First-principles data

HgScAu₂Si₂ (space group P6̄m2, no. 187) / r2SCAN+SOC / theoretical E_g 0.00 eV
Y₃Sc₂Al₂N₇ (space group I4/mmm, no. 139) / SevenNet-l3i5 (machine-learned potential) / atomic volume 12.5 Å³/atom
V₂AlC MAX phase (space group P6₃/mmc, no. 194) / PET-OMAD-S (machine-learned potential) / E_form -0.58 eV/atom; vs experimental value: formation enthalpy = -188 kJ/mol, or -0.488 eV per atom (give or take 0.037, at 298 K, from a reaction's equilibrium temperature)
BeZn₂Te₃ (space group Imm2, no. 44) / PBEsol / lowest optical-branch frequency at the BZ center (negative for an imaginary mode) 52.86 1/cm / one-third of the trace of the high-frequency dielectric tensor 8.500 / direction-averaged n(0) 2.915